Computed values

We ran DFT-PBEsol on the Th2S3-type titanium sesquioxide (100) surface (Pnma) (t_film = 7.8 Å) and found that its workfunction is 4.6 eV. In experiments on Ti2O3 (R-3c), the work function is 3.9 eV (single crystal, (10-12) face, UHV cleaved). When the (010) face of zirconium cobalt hydride (ZrCoH₃) (Cmcm) (t_film = 10.3 Å) is calculated with DFT-PBEsol, the workfunction is 4.8 eV. When the LaRhSi₃ (100) surface (I4mm) (t_film = 12.7 Å) is calculated with DFT-PBE, the workfunction is 4.0 eV. We ran rSCAN on the (111) surface of Al (Fm-3m) (6.9 Å film) and found that its workfunction is 4.0 eV. Experimentally, it has a work function of 4.25 eV (single crystal, (111) face, clean surface). We ran DFT-PBE on the orthorhombic indium monosulfide (010) surface (Pnnm) (t_film = 10.7 Å) and found that its workfunction is 4.3 eV. We ran optB86b-vdW on the (110) face of ruthenium metal (Ru) (Fm3̄m) (t_film = 8.0 Å) and found that its workfunction is 4.5 eV. Experimentally, Ru (P63/mmc) has a work function of 4.8 eV (polycrystal, preferred literature value). We ran vdW-DF-cx on the (010) surface of TaW (Cmmm) (13.9 Å film) and found that its workfunction is 4.5 eV. We ran PBE+rVV10L on the ordered Zr₀.₅Ti₀.₅Si (010) surface (Pmn2₁) (t_film = 20.1 Å) and found that its workfunction is 2.8 eV. We ran PBE+D4 on the AuGa (001) surface (Pnma) (t_film = 16.1 Å) and found that its workfunction is 4.1 eV. When the PdPtSn₈ (100) surface (C222) (t_film = 6.4 Å) is calculated with DFT-r2SCAN, the workfunction is 4.2 eV. When the (101) face of ditungsten boride (W₂B) (I4/mcm) (t_film = 9.1 Å) is calculated with DFT-PBE, the workfunction is 4.3 eV. We ran DFT (LDA) on the β-zirconium monosilicide (110) surface (Cmcm) (t_film = 13.9 Å) and found that its workfunction is 2.5 eV. When the hcp nickel (101̄0) surface (t_film = 12.9 Å) is calculated with DFT-PBE, the workfunction is 4.9 eV. Experiment gives Ni (Fm-3m) a work function of 4.96 eV (average value). When the WMoC (100) surface (I4̄m2) (t_film = 8.6 Å) is calculated with DFT-PBE, the workfunction is 4.3 eV. We ran RPBE on the AuAgAl (112̄0) surface (R3m) (t_film = 7.4 Å) and found that its workfunction is 4.3 eV. We ran DFT-PBEsol on the Hf₄NbC₃N₂ (010) surface (Imm2) (t_film = 4.5 Å) and found that its workfunction is 2.8 eV. When the tellurium-I (101̄1) surface (t_film = 11.6 Å) is calculated with revPBE+D3(BJ), the workfunction is 5.1 eV. Experiment gives Te (P3121) a work function of 4.95 eV. When the LiIn (110) surface (Pm3̄m) (t_film = 9.4 Å) is calculated with optB86b-vdW, the workfunction is 3.6 eV. When a (001) film of AlAs (about 8 Å thick, with In for the outermost Al) is calculated with DFT-PBE, the workfunction is 4.2 eV. We ran DFT-r2SCAN on the RuIr₅ (010) surface (C2/m) (t_film = 8.1 Å) and found that its workfunction is 4.9 eV. We ran BLYP on the TiGeSi (110) surface (F222) (t_film = 8.4 Å) and found that its workfunction is 3.7 eV. When a 2D form of NbMoS₄ (Cm) (thickness 1 layer) is calculated with optB88-vdW, the workfunction is 6.2 eV. We ran DFT-PBE on the LiAg (101̄0) surface (R3̄m) (t_film = 5.1 Å) and found that its workfunction is 3.5 eV. We ran DFT-PBE on the anti-CdI2-type dititanium oxide (112̄0) surface (t_film = 7.4 Å) and found that its workfunction is 3.2 eV.